First-principles data

orthorhombic AlB$_2$N$_3$ (Cmc2$_1$)
functional: PET-OMAD-S (machine-learned potential)
compression modulus: 290 GPa

cubic NiAgIn$_2$ (Fm$\bar{3}$m)
functional: DFT-PBEsol
compression modulus: 103 GPa

rock-salt silver monochloride (Fm$\bar{3}$m), at 4 GPa
functional: DFT (LDA)
compression modulus: 90 GPa
lab value: AgCl (Fm-3m) at ambient pressure: bulk modulus 44 GPa (adiabatic)

rock-salt potassium bromide (Fm$\bar{3}$m)
functional: DFT-PBEsol
compression modulus: 16 GPa
lab value: bulk modulus 14.8 GPa (rocksalt, 293 K)

O3-NaRhO$_2$
functional: PET-OMAD-S (machine-learned potential)
compression modulus: 124 GPa

LaSnPb2 (P4/mmm)
functional: DFT-PBEsol
compression modulus: 58 GPa

O3-sodium cobalt oxide
functional: DFT-PBEsol
compression modulus: 152 GPa

rock-salt calcium monosulfide
functional: DFT-PBEsol
compression modulus: 62 GPa
lab value: bulk modulus 56.7 GPa (oldhamite, isothermal, high-pressure XRD)

L21 HfCu$_2$Al
functional: DFT (LDA)
compression modulus: 162 GPa

trigonal AuCuSn$_2$ (P$\bar{3}$m1)
functional: DFT-PBEsol
compression modulus: 93 GPa

monoclinic Ca$_2$MgC$_3$N$_6$ (C2/m)
functional: PET-OMAD-S (machine-learned potential)
compression modulus: 79 GPa

hexagonal lanthanum oxysulphide (P$\bar{3}$m1)
functional: DFT-PBEsol
compression modulus: 108 GPa

rock-salt YS (Fm-3m)
functional: DFT (LDA)
compression modulus: 111 GPa
lab value: bulk modulus 96.95 GPa (single crystal, from ultrasonic single-crystal elastic constants)

chalcopyrite silver indium ditelluride
functional: PET-OMAD-S (machine-learned potential)
compression modulus: 40 GPa
lab value: bulk modulus 34.01 GPa (powder)

tetragonal GaAl$_2$As$_2$Sb (I$\bar{4}$m2)
functional: DFT-PBEsol
compression modulus: 64 GPa

trigonal ordered Sn$_{0.25}$Si$_{0.75}$ (P3m1)
functional: PET-OMAD-S (machine-learned potential)
compression modulus: 70 GPa

hexagonal LiMg (P$\bar{6}$m2)
functional: PET-OMAD-S (machine-learned potential)
compression modulus: 24 GPa

HfSnTe4 (I-4)
functional: DFT-PBEsol
compression modulus: 15 GPa

MnP-type platinum monosilicide
functional: PET-OMAD-S (machine-learned potential)
compression modulus: 188 GPa

cubic NbV (Pm$\bar{3}$m)
functional: PET-OMAD-S (machine-learned potential)
compression modulus: 151 GPa
lab value: NbV (alloy, Im-3m): bulk modulus 153.8 GPa (from elastic constants measured by in-situ neutron diffraction)

HfTiB2 (P4/mmm)
functional: PET-OMat-S (machine-learned potential)
compression modulus: 178 GPa

rhombohedral LiScS$_2$ (R$\bar{3}$m), +1.5% uniaxial strain along [1-100]
functional: DFT-PBEsol
compression modulus: 58 GPa

tetragonal Pt$_5$AlP (P4/mmm)
functional: PET-OMAD-S (machine-learned potential)
compression modulus: 231 GPa

zinc-blende BeSe (F-43m), at 8 GPa
functional: DFT-PBEsol
compression modulus: 110 GPa
lab value: BeSe (zinc blende (B3), F-43m) at ambient pressure: bulk modulus 92.2 GPa (powder, 300 K)